DFT results

We ran DFT (PBEsol) on IrNiPd4 (Amm2, no. 38) ((001)-plane biaxial strain: -0.75%) and found that its calculated energy band gap is 0.0 eV.
We ran DFT (PBEsol) on Cd6SSeTe4 (P-3m1, no. 164) and found that its enthalpy of formation is -0.3 eV atom⁻¹.
We ran r2SCAN meta-GGA on NaYIn2Br6 (R3) and found that its bulk modulus K is 16 GPa.
When LuNi2 Laves phase (Fd-3m) is calculated with HSE06 hybrid DFT, the mean atomic volume is 15 Å3/atom. In experiments on it, the volume is 14.81 Å³/atom (diffraction).
When SnGe5S2Se4 (C2/m) is calculated with ωB97X, the calculated smallest direct gap is 4.150 eV.
When InGaAl2Sb4 (P222, no. 16) is calculated with DFT (PBEsol), the mean atomic volume is 24 Å3/atom.
When TaCr2B4 (Immm, no. 71) (at the lattice parameters of VCr2B4) is calculated with r2SCAN meta-GGA, the density of states N(E) averaged over approximately EF ± 0.2 eV is 0.534 states/eV per atom.
We ran vdW-DF3-opt2 on SrCd2N2 (P-3m1, no. 164) and found that its enthalpy of formation is -0.1 eV atom⁻¹.
When dolomite CaMgC2O6 (+1.6% axial strain in the [11-20] direction) is calculated with evGW0@r²SCAN, the calculated smallest direct gap is 9.783 eV.
When Ti3VSiC2 (Cmcm) is calculated with DFT (PBEsol), the bulk modulus K is 206 GPa.
When NbMo3SSe7 (Pm, no. 6) is calculated with vdW-DF2, the enthalpy of formation is -0.7 eV atom⁻¹.
We ran GAM on velikite (Cu2HgSnS4) (-1.5% axial strain in the [100] direction) and found that its mean atomic volume is 23 Å3/atom.